Experimentally, NbN (P63/mmc) has a = 2.968, c = 5.548 Å (hexagonal). With RPBE, we obtain for δ′-niobium nitride a lattice parameter a of 2.997 angstrom and a cell length c of 5.596 angstrom. With r²SCAN+rVV10, we obtain for perovskite CaHfO3 ((001) film at +1% biaxial strain, space group P21/m, pseudocubic axes a ≤ b) (remark: not checked against measurements) a lattice parameter a of 4.016 angstrom, a cell length b of 4.016 angstrom, a unit-cell dimension c of 3.957 angstrom, a volume per f.u. of 63.78 Å3, a mean octahedron–anion–octahedron bond angle of 146.6 ° and a greatest deviation of any interaxial angle from 90° of 1.9 °. With DFT-PBEsol, we obtain for anatase-phase TiO2 in which tellurium replaces 4 of the titanium atoms in 8 formula units (one SQS realization, zero-stress geometry, s.g. P1, axes in the parent anatase setting with a ≤ b) (remark: not checked against measurements; the anatase cell is partly reconstructed; functionals give different forms of the anatase cell) a lattice parameter a of 3.636 angstrom, a cell length b of 3.945 angstrom, a unit-cell dimension c of 11.572 angstrom, a volume per f.u. of 41.04 Å3 and a greatest deviation of any interaxial angle from 90° of 7.5 °. With DFT (r2SCAN), we obtain for planar-constrained hexagonal h-AlN with 4.17% of the cations replaced by Zn and 4.17% by Si (cell and ions relaxed to zero stress, single Al44Zn2Si2N48 SQS cell) (remark: not checked against measurements) a lattice parameter a of 3.289 angstrom and a cell length c of 4.162 angstrom. With r²SCAN+rVV10, we obtain for KNbO3 perovskite (film orientation (001), biaxial strain +1%, space group Amm2 (No. 38), pseudocubic frame with a ≤ b) (remark: not checked against measurements) a lattice parameter a of 4.047 angstrom, a cell length b of 4.047 angstrom, a unit-cell dimension c of 3.955 angstrom, a volume per f.u. of 64.77 Å3 and a mean octahedron–anion–octahedron bond angle of 171.3 °. In the lab, Mo5Si3 (I4/mcm) shows a = 9.643, c = 4.91 Å (D8m). With DFT (r2SCAN), we obtain for D8m pentamolybdenum trisilicide a lattice parameter a of 9.6412 angstrom and a cell length c of 4.8938 angstrom. With RPBE, we obtain for B33 HfPt (b > c > a) (remark: the lattice has imaginary phonons at 295 K in one or more functionals) a lattice parameter a of 3.426 angstrom, a b-axis length of 10.422 angstrom and a cell length c of 4.338 angstrom. With DFT (r2SCAN), we obtain for polar orthorhombic (Pca21) HfO2 with Ca on 3.12% of the cation sites and compensating vacancies on 1.56% of the O sites ((111) film, -2% biaxial strain, one Hf31CaO63 SQS) (remark: not checked against measurements) a lattice parameter a of 5.204 angstrom, a b-axis length of 5.001 angstrom and a cell length c of 5.048 angstrom. With DFT (LDA), we obtain for TiO2 in the rutile structure ((001) film with in-plane lattice parameters fixed to those of SnO2, I-4 symmetry, ideal rutile axes ordered a ≤ b) (remark: not checked against measurements) a lattice parameter a of 4.724 angstrom, a cell length b of 4.724 angstrom, a unit-cell dimension c of 2.865 angstrom and a volume per f.u. of 31.98 Å3. Calculations on w-AlN:(Be,O) with Be substituting 4.17% of cations and O substituting 4.17% of anions (cell and ions relaxed to zero stress, single Al46Be2N46O2 SQS cell) with DFT (r2SCAN) (remark: not checked against measurements) yield a lattice parameter a of 3.101 angstrom and a cell length c of 4.956 angstrom. Calculations on rutile TiO2 with 2 Ti replaced by Ga and 1 oxygen vacancy in a supercell of 8 formula units (most stable configuration found, (110)-oriented film coherently strained on MoO2, P1 symmetry, ideal rutile axes with a ≤ b) with r²SCAN+rVV10 (remark: not checked against measurements; for one orientation of the dopants) yield a lattice parameter a of 4.755 angstrom, a cell length b of 4.766 angstrom, a unit-cell dimension c of 2.781 angstrom, a volume per f.u. of 31.51 Å3 and a greatest deviation of any interaxial angle from 90° of 0.5 °. With DFT-PBEsol, we obtain for rs-Al0.67Sc0.33N doped with 12.5 cat.% Zn and compensated by V_N on 4.17% of the N sites (cell and ions relaxed to zero stress, single Al26Sc16Zn6N46 SQS cell) (remark: not checked against measurements) a lattice parameter a of 4.249 angstrom. Calculations on Sc-substituted AlN in the layered hexagonal phase, kept flat, with Sc at 50% cation-site occupancy (in-plane cell vectors of the wurtzite phase's (0001) plane scaled by +1% biaxial strain, one special quasi-random Al24Sc24N48 cell) with DFT (r2SCAN) (remark: not checked against measurements) yield a lattice parameter a of 3.410 angstrom and a cell length c of 4.446 angstrom. With DFT-PBEsol, we obtain for polar orthorhombic (Pca21) HfO2 with Ni on 6.25% of the cation sites and compensating vacancies on 3.12% of the O sites (stress-free, one quasi-random Hf30Ni2O62 cell) (remark: not checked against measurements) a lattice parameter a of 5.208 angstrom, a b-axis length of 5.015 angstrom and a cell length c of 5.055 angstrom. With RPBE, we obtain for the Hf-Cd compound HfCd (space group P4/nmm) a lattice parameter a of 3.116 angstrom and a cell length c of 9.316 angstrom. Calculations on polar orthorhombic (Pca21) ZrO2 with Ga on 12.5% of the cation sites and F on 6.25% of the anion sites (stress-free, one quasi-random Zr28Ga4O60F4 cell) with hybrid DFT (HSE06) (remark: not checked against measurements) yield a lattice parameter a of 5.312 angstrom, a b-axis length of 5.028 angstrom and a cell length c of 5.081 angstrom. With r²SCAN+rVV10, we obtain for perovskite SrTiO3 ((001) film at -3% biaxial strain, space group I4cm, pseudocubic axes a ≤ b) (remark: not checked against measurements) a lattice parameter a of 3.780 angstrom, a cell length b of 3.780 angstrom, a unit-cell dimension c of 4.037 angstrom, a volume per f.u. of 57.70 Å3 and a mean octahedron–anion–octahedron bond angle of 167.8 °. Calculations on polar orthorhombic (Pca21) ZrO2 with B on 6.25% of the cation sites and compensating vacancies on 1.56% of the O sites (stress-free, one quasi-random Zr30B2O63 cell) with hybrid DFT (HSE06) (remark: not checked against measurements) yield a lattice parameter a of 5.263 angstrom, a b-axis length of 5.045 angstrom and a cell length c of 5.089 angstrom. Calculations on O-deficient orthorhombic Pca2_1 HfO2 with uncompensated vacancies on 1.56% of the O sites (Hf32O63 cell, film with (111) orientation at -2% equibiaxial strain) with r²SCAN+rVV10 (remark: not checked against measurements) yield a lattice parameter a of 5.180 angstrom, a b-axis length of 4.979 angstrom and a cell length c of 5.002 angstrom. Calculations on the Ca-Ag compound Ca3Ag8 (space group Im-3m) with DFT (r2SCAN) yield a lattice parameter a of 9.914 angstrom. In the lab, VNi2 (Immm) shows a = 2.559, b = 3.549, c = 7.641 Å (diffraction, on the paper's own axes). Calculations on Pt2Mo-type VNi2 with DFT (r2SCAN) yield a lattice parameter a of 2.502 angstrom, a b-axis length of 3.5327 angstrom and a cell length c of 7.534 angstrom. Calculations on cubic zinc-blende Ga0.75Sc0.25N with 33.3% of the cations substituted by Al (cell and ions relaxed to zero stress, single Ga20Al16Sc12N48 SQS cell) with DFT (LDA) yield a lattice parameter a of 4.505 angstrom. As measured, AuCd (Pm-3m) has a = 3.33 Å (β, cP2). Calculations on B2 AuCd with RPBE (remark: the lattice has imaginary phonons at 295 K in one or more functionals) yield a lattice parameter a of 3.4318 angstrom. Calculations on Lu-substituted AlN in the layered hexagonal phase, kept flat, with Lu at 16.7% cation-site occupancy (in-plane cell vectors of the wurtzite phase's (0001) plane scaled by +3% biaxial strain, one special quasi-random Al40Lu8N48 cell) with r²SCAN+rVV10 (remark: not checked against measurements) yield a lattice parameter a of 3.303 angstrom and a cell length c of 4.410 angstrom.